DFT results

Compound	Space group	Case	Functional	Remark	top zone-centre optical mode [cm^-1]	experiment
WMoRh2	Pmm2	-	DFT (PBEsol)	without LO-TO splitting	227	-
BaLaN	P4/nmm	-	HSE12s	doubtful: differences from other cells or methods may come from unequal k-meshes, smearings or other settings; without LO-TO splitting	390	-
rhombohedral Bi₂Se₃	-	-4.5% uniaxial strain along [0001]	r2SCAN+D3(BJ)	without LO-TO splitting	182	unstrained Bi2Se3 (R-3m): highest zone-centre phonon = 172.5 cm⁻¹ (Raman)
rhombohedral La₂CoSn	R3m	-	PET-OMat-S (machine-learned potential)	without LO-TO splitting	188	-
PH4Br	P4/nmm	+3% shear strain between [100] and [001]	HSE06+D3	without LO-TO splitting	2501	-
zincblende MgSe	-	+1.5% biaxial strain in the (001) plane	r2SCAN+D3(BJ)	without LO-TO splitting	278	-
tetragonal TbCo₂B₂	I4/mmm	-	DFT (PBEsol)	not the ground state; without LO-TO splitting	606	-
tetragonal Zr₄PdHg	P4/mmm	-	DFT (r2SCAN)	without LO-TO splitting	214	-
monoclinic In₂AlP₂As	Cm	at 2 GPa	SevenNet-0+D3(BJ) (machine-learned potential)	without LO-TO splitting	404	-
rhombohedral ordered Mg₀.₅Zn₀.₅O	R3m	-1.5% uniaxial strain along [11-20]	DFT (PBEsol)	without LO-TO splitting	545	-
cubic SrPdF₆	Fm-3m	+2% biaxial strain in the (001) plane	DFT (r2SCAN)	without LO-TO splitting	606	-
tetragonal In₅AlN₆	P-4m2	-	DFT (PBEsol)	without LO-TO splitting	628	-
orthorhombic Mg₃Hf₂TiIr₃Ga₃	Imm2	+1.2% biaxial strain in the (001) plane	DFT (r2SCAN)	without LO-TO splitting	357	-
orthorhombic CsHO	Cmc2₁	+1.5% biaxial strain in the (001) plane	MACE-MPA-0 (machine-learned potential)	without LO-TO splitting	3597	-
tetragonal BaNa₂La	P4/mmm	-	BLYP	without LO-TO splitting	128	-
tetragonal LiCu₂SbS₄	I-4	-	SOGGA11	without LO-TO splitting	432	-